compound & symmetry & case & functional & remark & result & measured \\
\hline
scandium indium gallium nitride (Sc₂InGa₂N₅) & R3m, #160 & under 6 GPa & DFT-PBEsol & - & volume 10.5 Å³/atom & - \\
strontium aluminum tin germanide (Sr₃Al₂SnGe) & Imm2, #44 & - & optB88-vdW & doubtful: it includes the strain energy of another functional's geometry & formation energy -0.66 eV/atom & - \\
C7H3F2N & P21/m & at 1 GPa & r2SCAN+D3(BJ) & - & volume 10.5 Å³/atom & C7H3F2N (P21/m) at ambient pressure: volume 11.80 Å³/atom (172 K, diffraction) \\
indium aluminum gallium selenide (In₂AlGaSe₄) & P1, #1 & - & DFT-PBEsol & - & volume 25.6 Å³/atom & - \\